Task: estimate the HSE06 with spin–orbit coupling result for Ga$_{2}$SeS$_{2}$ in Imm2, orthorhombic.
Answer: intrinsic carrier concentration n$_{i}$ at T = 900 K 1.6e+15 cm^-3

Q: What does DFT-r2SCAN give for K$_{3}$Mg(CO$_{3}$)(PO$_{4}$) in Pmmn, orthorhombic (remark: has imaginary modes; without LO-TO splitting)?
A: The highest phonon wavenumber at q = 0 (without LO–TO splitting) is 1522 cm⁻¹.

Q: What does DFT-r2SCAN give for Ag$_{7}$In in Fm$\bar{3}$m, cubic?
A: The mean vibrational wavenumber of the Ag sublattice is 101 cm⁻¹ and the mean vibrational wavenumber of the In sublattice is 108 cm⁻¹.

Task: estimate the DFT-r2SCAN result for pyrite-type palladium diselenide (temperature: 300 K) (remark: metallic, and in good metals electrons carry most of the heat; the lattice part leaves out scattering by electrons, so may be too high).
Answer: electronic heat conductivity λ$_{e}$ at 300 K by the Wiedemann–Franz–Lorenz law 10 W/m·K, phononic part of the thermal conductivity 2.5 W/m·K, isotopically pure lattice thermal conductivity 2.6 W/m·K, phonon thermal conductivity for a grain size of 100 nm 2.2 W/m·K, phonon thermal diffusivity D$_{ph}$ 1.3 mm²/s, C$_{V}$ per unit volume 1.97 MJ/(m³ K) and heat-capacity-weighted anharmonic linewidth-to-frequency ratio in percent 2.3
In experiments on PdSe2 (Pbca), the thermal conductivity is 9.4 W/(m K) (nanostructure, 9.6 nm, in the basal plane, 295 K, suspended thermal bridge).

Q: What does r2SCAN+rVV10 give for K$_{2}$Cd$_{2}$OSe$_{2}$ in C2/m, monoclinic?
A: The lattice vibrational free energy at 50 K is 25 meV per atom, the lattice vibrational free energy at 100 K is 19 meV per atom, the lattice vibrational free energy at 200 K is -6 meV per atom, the lattice vibrational free energy at 298 K is -42 meV per atom, the lattice vibrational free energy at 600 K is -196 meV per atom and the lattice vibrational free energy at 1000 K is -460 meV per atom.

Task: estimate the PBEsol on HSE06 bands with spin–orbit coupling result for holes in wurtzite zinc sulphide.
Answer: carrier drift mobility in the a direction at 300 K 44 cm²/Vs and carrier drift mobility in the c direction at 300 K 30 cm²/Vs

Q: What does HSE06 with spin–orbit coupling give for holes in Na2O2 in P-62m?
A: The Seebeck coefficient (1e+18 cm⁻³ doping, 600 K) is 796 μV K⁻¹, the Seebeck coefficient (1e+19 cm⁻³ doping, 600 K) is 598 μV K⁻¹, the Seebeck coefficient (1e+20 cm⁻³ doping, 600 K) is 401 μV K⁻¹ and the Seebeck coefficient (1e+21 cm⁻³ doping, 600 K) is 209 μV K⁻¹.

Q: What does r2SCAN+rVV10 give for CoCrS2 in P-4m2 (at 300 K) (remark: metallic, and in good metals electrons carry most of the heat; the lattice part leaves out scattering by electrons, so may be too high)?
A: The phononic part of the thermal conductivity is 23 W/m·K, the isotopically pure lattice thermal conductivity is 24 W/m·K, the phonon thermal conductivity for a grain size of 100 nm is 11 W/m·K, the phonon thermal diffusivity D$_{ph}$ is 11 mm²/s, the C$_{V}$ per unit volume is 2.05 MJ/(m³ K) and the heat-capacity-weighted anharmonic linewidth-to-frequency ratio in percent is 1.1.

Task: estimate the DFT-r2SCAN result for Mg$_{2}$AlVO$_{6}$ in R3, rhombohedral.
Answer: maximum thickness-shear electromechanical coupling coefficient k² 44.3 %, maximum effective transverse piezoelectric coefficient e$_{31}$,f 3.44 C/m² and largest piezoelectric energy harvesting (PEH) figure of merit 44.9 GPa

Q: What does r2SCAN+U give for Ca$_{2}$MnGaO$_{5}$ in Pnma, orthorhombic (temperature: 600 K)?
A: The single-grain lattice thermal conductivity κ$_{l}$ (a axis, 100 nm grain) is 2.3 W/m·K, the κ$_{L}$ along b in a single 100 nm grain is 1.9 W/m·K and the intragranular κ$_{lat}$ along the c axis (grain size 100 nm) is 2.3 W/m·K.

Q: What does r2SCAN+rVV10 give for Ba3SnP3 in P21/c?
A: The maximum phonon frequency is 339 cm⁻¹, the highest Γ-point LO phonon wavenumber is 339 cm⁻¹, the mean vibrational frequency is 138 cm⁻¹, the first-moment Debye temperature is 264 K, the maximum phonon gap width Δω$_{max}$ is 35 cm⁻¹ and the vibrational energy at 0 K is 25.6 meV per atom.

Task: estimate the r2SCAN+rVV10 result for Cu$_{2}$ZnGeTe$_{4}$ in I$\bar{4}$, tetragonal.
Answer: per-axis rms displacement of Cu atoms from equilibrium at 0 K 0.051 Å, per-axis rms displacement of Zn atoms from equilibrium at 0 K 0.049 Å, per-axis rms displacement of Ge atoms from equilibrium at 0 K 0.043 Å and per-axis rms displacement of Te atoms from equilibrium at 0 K 0.039 Å

Q: What does DFT-r2SCAN give for Li$_{16}$Nb$_{2}$ON$_{8}$ in R$\bar{3}$, rhombohedral (temperature: 300 K)?
A: The single-grain lattice thermal conductivity κ$_{l}$ (a axis, 100 nm grain) is 4.2 W/m·K, the κ$_{L}$ along b in a single 100 nm grain is 4.2 W/m·K and the intragranular κ$_{lat}$ along the c axis (grain size 100 nm) is 3.9 W/m·K.

Task: estimate the r2SCAN+rVV10 result for Mg3CdSe4 in P-43m (remark: without LO-TO splitting).
Answer: highest phonon wavenumber at q = 0 (without LO–TO splitting) 305 cm⁻¹

Task: estimate the r2SCAN+rVV10 result for CdGa$_{4}$Sb$_{4}$S in R3m, rhombohedral (temperature: 300 K).
Answer: cubic force at classical thermal amplitudes (% of harmonic) 18, 100 × τ$_{4ph}$⁻¹/τ$_{total}$⁻¹ for heat-carrying modes 17 and wave-like tunneling share of κ$_{L}$ in percent 1

Q: What does HSE06 with spin–orbit coupling give for electrons in Zr3SiO8 in I-42m?
A: The Seebeck coefficient (1e+18 cm⁻³ doping, 300 K) is -634 μV K⁻¹, the Seebeck coefficient (1e+19 cm⁻³ doping, 300 K) is -436 μV K⁻¹, the Seebeck coefficient (1e+20 cm⁻³ doping, 300 K) is -247 μV K⁻¹ and the Seebeck coefficient (1e+21 cm⁻³ doping, 300 K) is -112 μV K⁻¹.